Computed values

Al1 C1 Hf1 W1 (P-6m2, #187), at 8 GPa | DFT-PBEsol | lattice constant a 3.065 Å | lattice constant c 13.65 Å | density 12.00 g/cm³ | mean distance to the nearest neighbour 2.308 Å | shortest distance from Al to its first shell of neighbours 2.733 Å | longest distance from Al to its first shell of neighbours 3.065 Å
La2 Li1 O6 Ru1 (P2$_{1}$/c, #14), +0.75% uniaxial strain along [010] | DFT-PBE (remark: not the ground state) | lattice constant a 5.550 Å | lattice constant b 5.823 Å | lattice constant c 9.598 Å | density 6.309 g/cm³ | mean distance to the nearest neighbour 2.072 Å | shortest distance from Ru to its first shell of neighbours 1.968 Å [observed: La2 Li1 O6 Ru1 (P21/c): a = 5.556, b = 5.598 Å (powder, 300 K, neutron diffraction, on the paper's own axes)]
4H-SiC, +1.6% uniaxial strain along [1-100] | DFT-PBEsol | lattice constant a 3.118 Å | lattice constant c 10.08 Å | density 3.169 g/cm³ | mean distance to the nearest neighbour 1.893 Å | shortest distance from C to its first shell of neighbours 1.892 Å | longest distance from C to its first shell of neighbours 1.906 Å [observed: unstrained SiC (4H, P63mc): a = 3.08 Å (may contain about 1 at% Al, X-ray diffraction), density 3.21 g/cm³]
alpha-Al$_{2}$S$_{3}$ | DFT-PBE | lattice constant a 6.625 Å | lattice constant c 17.32 Å | density 2.272 g/cm³ | mean distance to the nearest neighbour 2.267 Å [observed: a = 6.491, c = 17.169 Å, density 2.37 g/cm³]
ordered Hg$_{0.5}$Zn$_{0.5}$Te (R3m, #160), +3.6% biaxial strain in the (11-20) plane | DFT-PBE | lattice constant a 4.632 Å | lattice constant c 23.08 Å | density 6.249 g/cm³ | mean distance to the nearest neighbour 2.773 Å | shortest distance from Hg to its first shell of neighbours 2.875 Å | longest distance from Hg to its first shell of neighbours 2.920 Å
ordered Sn$_{0.3}$Ge$_{0.3}$Si$_{0.4}$ (Imm2, #44), +1.2% biaxial strain in the (100) plane | DFT-PBE | lattice constant a 4.148 Å | lattice constant b 4.225 Å | lattice constant c 29.94 Å | density 4.343 g/cm³ | mean distance to the nearest neighbour 2.527 Å | shortest distance from Sn to its first shell of neighbours 2.611 Å
O8 Sc2 Ta1 V1 (I-4, #82), +3% biaxial strain in the (001) plane | DFT-r2SCAN | lattice constant a 5.083 Å | lattice constant c 10.31 Å | density 5.605 g/cm³ | mean distance to the nearest neighbour 1.881 Å | shortest distance from O to its first shell of neighbours 1.739 Å | longest distance from O to its first shell of neighbours 2.219 Å
B1 In1 Sb2 (P-4m2, #115), +2% biaxial strain in the (001) plane | DFT-PBE | lattice constant a 4.192 Å | lattice constant c 6.164 Å | density 5.658 g/cm³ | mean distance to the nearest neighbour 2.520 Å | shortest distance from Sb to its first shell of neighbours 2.426 Å | longest distance from Sb to its first shell of neighbours 2.426 Å
SrAl2ZrO6 (Imm2), at 6 GPa | DFT-PBE | lattice constant a 5.298 Å | lattice constant b 7.414 Å | lattice constant c 5.230 Å | density 5.316 g/cm³ | mean distance to the nearest neighbour 1.954 Å | shortest distance from Al to its first shell of neighbours 1.840 Å
C2 Mo3 N2 Nb1 (Pm, #6), -2.4% biaxial strain in the (010) plane | DFT-r2SCAN | lattice constant a 4.910 Å | lattice constant b 2.962 Å | lattice constant c 5.586 Å | density 8.847 g/cm³ | mean distance to the nearest neighbour 2.159 Å | shortest distance from Nb to its first shell of neighbours 2.174 Å
S1 Se1 W1, nanosheet | DFT-PBEsol | lattice constant a 3.208 Å | lattice constant b 5.549 Å | mean distance to the nearest neighbour 2.438 Å | height between the outermost atoms 3.383 Å
Li2 Zn1 (P6/mmm, #191) | DFT-PBEsol | lattice constant a 4.472 Å | lattice constant c 2.553 Å | density 2.977 g/cm³ | mean distance to the nearest neighbour 2.553 Å
ordered In$_{0.75}$Al$_{0.125}$Ga$_{0.125}$S (Amm2, #38) | DFT-r2SCAN | lattice constant a 11.22 Å | lattice constant b 11.70 Å | lattice constant c 6.289 Å | density 4.189 g/cm³ | mean distance to the nearest neighbour 2.476 Å | shortest distance from Ga to its first shell of neighbours 2.287 Å
O6 Pb1 Sr1 Ti2 (P4/mmm, #123), +0.5% biaxial strain in the (001) plane | DFT-r2SCAN | lattice constant a 3.945 Å | lattice constant c 7.830 Å | density 6.630 g/cm³ | mean distance to the nearest neighbour 2.124 Å | shortest distance from Pb to its first shell of neighbours 2.790 Å | longest distance from Pb to its first shell of neighbours 2.804 Å
C5 Hf6 (C2/m, #12) | DFT-r2SCAN | lattice constant a 5.683 Å | lattice constant b 9.821 Å | lattice constant c 5.684 Å | density 12.56 g/cm³ | mean distance to the nearest neighbour 2.238 Å | β of the conventional cell 109.5 °
D022 VNi$_{3}$, at 1.5 GPa | DFT-PBEsol | lattice constant a 3.473 Å | lattice constant c 7.095 Å | density 8.812 g/cm³ | mean distance to the nearest neighbour 2.456 Å | shortest distance from Ni to its first shell of neighbours 2.456 Å | longest distance from Ni to its first shell of neighbours 2.482 Å [observed: VNi3 (I4/mmm) at ambient pressure: a = 3.543, c = 7.221 Å]
Bi2MoO6 (Cmce), at 8 GPa | DFT-PBEsol | lattice constant a 5.284 Å | lattice constant b 15.71 Å | lattice constant c 5.362 Å | density 9.105 g/cm³ | mean distance to the nearest neighbour 2.045 Å | shortest distance from Mo to its first shell of neighbours 1.861 Å [observed: Bi2MoO6 (γ, Pca21) at ambient pressure: density 8.26 g/cm³ (observed density)]
Ni1 Sn1 Tm1 (Pnma, #62) | DFT-PBE | lattice constant a 7.029 Å | lattice constant b 4.425 Å | lattice constant c 7.648 Å [observed: a = 7, b = 4.414, c = 7.621 Å (X-ray powder diffraction, on the paper's own axes)]
Cl2 Mn1 (C2/m, #12), -2% biaxial strain in the (001) plane | rev-vdW-DF2 | lattice constant a 6.180 Å | lattice constant b 3.576 Å | lattice constant c 6.245 Å | density 3.211 g/cm³ | mean distance to the nearest neighbour 2.507 Å | shortest distance from Cl to its first shell of neighbours 2.506 Å [observed: unstrained Cl2 Mn1 (scacchite, R-3m): density 2.977 g/cm³ (298 K, specific gravity)]
ordered W$_{0.5}$Mo$_{0.5}$N (Pmm2, #25) | DFT-PBE | lattice constant a 2.872 Å | lattice constant b 2.881 Å | lattice constant c 4.980 Å | density 12.41 g/cm³ | mean distance to the nearest neighbour 2.179 Å | shortest distance from W to its first shell of neighbours 2.162 Å
K3 Rb1 Se1 Te4 (Imm2, #44), -0.5% biaxial strain in the (001) plane | DFT-PBE | lattice constant a 10.25 Å | lattice constant b 10.32 Å | lattice constant c 14.67 Å | density 3.392 g/cm³ | mean distance to the nearest neighbour 3.081 Å | shortest distance from Rb to its first shell of neighbours 3.531 Å
Co2 Eu1 Fe4 Ge6 (Cmcm, #63) | PBE+U | lattice constant a 8.123 Å | lattice constant b 17.54 Å | lattice constant c 5.142 Å
Al2 As5 Ga4 P1 (Cm, #8), +3% biaxial strain in the (100) plane | DFT-PBEsol | lattice constant a 20.49 Å | lattice constant b 4.106 Å | lattice constant c 7.100 Å | density 4.375 g/cm³ | mean distance to the nearest neighbour 2.440 Å | shortest distance from Al to its first shell of neighbours 2.382 Å
Cd3MnS4 (Amm2) | DFT-PBE | lattice constant a 4.142 Å | lattice constant b 8.265 Å | lattice constant c 11.69 Å | density 4.319 g/cm³ | mean distance to the nearest neighbour 2.492 Å
Mo1 N3 Nb1 Ti1 (P3m1, #156) | DFT-PBEsol | lattice constant a 2.994 Å | lattice constant c 7.634 Å | density 7.810 g/cm³ | mean distance to the nearest neighbour 2.126 Å
FeCo7 (Pmm2) | DFT-PBE | lattice constant a 2.491 Å | lattice constant b 4.064 Å | lattice constant c 8.641 Å | density 8.891 g/cm³ | mean distance to the nearest neighbour 2.481 Å
F4 Ga1 K1 (I-4m2, #119) | DFT-PBE | lattice constant a 7.505 Å | lattice constant c 3.694 Å | density 2.950 g/cm³ | mean distance to the nearest neighbour 1.977 Å
Sb1 Se4 V1 (P-6m2, #187), +1% biaxial strain in the (11-20) plane | PBE+D3(BJ) | lattice constant a 3.491 Å | lattice constant c 12.95 Å | density 5.979 g/cm³ | mean distance to the nearest neighbour 2.654 Å | shortest distance from V to its first shell of neighbours 2.535 Å | longest distance from V to its first shell of neighbours 2.546 Å
BaPbF4 (P4/nmm) | PBE+D3(BJ) | lattice constant a 4.597 Å | lattice constant c 10.11 Å | density 6.537 g/cm³ | mean distance to the nearest neighbour 2.401 Å
MnFe2Pd4Ni5 (Pmm2) | DFT-PBEsol | lattice constant a 3.683 Å | lattice constant b 3.690 Å | lattice constant c 10.84 Å | density 9.988 g/cm³ | mean distance to the nearest neighbour 2.523 Å
Cu1 O2 Sn1, nanosheet | DFT-PBEsol | lattice constant a 3.777 Å | mean distance to the nearest neighbour 1.997 Å | height between the outermost atoms 1.524 Å
Co1 Ge4 Ni2 Ru1 (Pm, #6) | DFT-PBEsol | lattice constant a 5.553 Å | lattice constant b 3.174 Å | lattice constant c 6.078 Å | density 8.803 g/cm³ | mean distance to the nearest neighbour 2.357 Å | β of the conventional cell 90.29 °